[WC] orthorhombic Ga3PAsSb (space group Imm2, no. 44), (0 1 0)-oriented surface, 4.1 Å film: CBM depth below vacuum = 3.75 eV
[DFT-PBE] cubic SZO: mean atomic volume = 14.5 Å³ per atom [experiment: SrZrO3 (Pnma): volume 13.79 Å³/atom (diffraction)]
[HSE06@PBE] monoclinic LiGeTaO5 (space group C2/c, no. 15): calculated widest band gap in the vicinity of the Fermi level = 5.791 eV, calculated HOMO-LUMO gap = 5.791 eV
[HSEsol] monoclinic TiSiN2O (space group Cc, no. 9): calculated energy gap = 3.73 eV
[DFT-PBE] hexagonal NaGeN (space group P63mc, no. 186), (11-20)-oriented surface, 7.8 Å film: valence band maximum below the vacuum level = 3.03 eV
[PET-OMat-S (machine-learned potential)] cubic Ga4SbAs3 (space group P-43m, no. 215): mean atomic volume = 25.4 Å³ per atom
[LDA+U] tetragonal scheelite BVO (space group I41/a, no. 88), (0 0 1)-oriented surface, 5.8 Å film: CBM depth below vacuum = 4.52 eV
[DFT-PBEsol] η-MgZn2 (space group P63/mmc), Sc substituting for Mg, 1 in 12: average DOS within approximately ±0.4 eV of the Fermi level = 0.271 states/eV per atom
[DFT-PBEsol] monoclinic Na2Cu2TeO6 (space group C2/m, no. 12), neutral H in an interstitial position, 33-atom cell, from the pure elements: ΔEf = -0.34 eV
[DFT (LDA)] tetragonal HgBa2CuO4 (space group P4/mmm, no. 123), neutral vacant O site (5-fold site), 32-atom cell: average DOS within approximately ±0.4 eV of the Fermi level = 0.124 states/eV per atom
[DFT-PBEsol] tetragonal LaScTaNbO8 (space group I-4, no. 82): mean atomic volume = 12.2 Å³ per atom
[MACE-MPA-0 (machine-learned potential)] rhombohedral KAuC2N2 (space group R-3, no. 148), Na atom occupying a K lattice site (site 1 of 2), 1 in 6: energy of substitution = 0.37 eV
[DFT-PBEsol] Fe3Ni2 (space group C2/m), (100) surface, 17.0 Å film: average DOS within approximately ±0.2 eV of the Fermi level = 1.100 states/eV per atom, spin polarisation of the electronic states near the Fermi level = -51.28 %, max. atomic spin moment ms = 2.630 μ_B
[mBJ] rhombohedral Al2CS (space group R3m, no. 160): calculated widest band gap in the vicinity of the Fermi level = 1.714 eV, calculated HOMO-LUMO gap = 1.714 eV
[rev-vdW-DF2] monoclinic SnPtS4 (space group P2/m, no. 10): conduction-band effective mass = 0.50 mₑ
[LAK] trigonal SnSSe (space group P3m1, no. 156), Te atom occupying a Se lattice site (site 2 of 3), 1 in 12 (remark: doubtful: it includes the strain energy of another functional's geometry): energy of substitution = 0.79 eV
[DFT-PBE] tetragonal Ba2LaCu2TaO8 (space group P4/mmm, no. 123), neutral antisite La on the Ba sublattice, 28-atom cell, from the pure elements: ΔEf = -1.63 eV
[DFT-r2SCAN] rhombohedral LiBiO3 (lithium bismuthate) (space group R-3c, no. 167), (11-20)-oriented surface, 10.9 Å film (remark: doubtful: it includes the strain energy of another functional's geometry): surface energy σ = 1.24 J m⁻²
[DFT-r2SCAN] InAlN2 (space group Cm), neutral In vacancy (site 3 of 3), 36-atom cell, from the pure elements (remark: doubtful: it includes the strain energy of another functional's geometry): ΔEf = 5.93 eV
[DFT (LDA)] rhombohedral RuIrSi4 (space group R-3m, no. 166), (11-20)-oriented surface, 8.0 Å film: WF = 4.92 eV
[DFT-PBE] MgCdSe2 (space group I-42d), (110) surface, 12.7 Å film: valence band maximum below the vacuum level = 6.05 eV
[HSEsol] monoclinic SnPb2GeSe2S2 (space group Pm, no. 6) (remark: doubtful: it includes the strain energy of another functional's geometry): ΔE_mix vs. Pm SnGe3Se2S2 and Pm SnPb3Se2S2 = -5.866 meV atom⁻¹
[MACE-MPA-0 (machine-learned potential)] cubic SrPt3O4 (space group Pm-3n, no. 223): formation energy from the elements = -1.15 eV per atom
[DFT-PBE] trigonal MgGeN2 (magnesium germanium nitride) (space group P3m1, no. 156), (11-20)-oriented surface, 6.5 Å film: ⟨dNN⟩ = 1.871 Å, separation of the film's two opposite outermost atomic planes = 5.282 Å, min. internuclear distance = 1.757 Å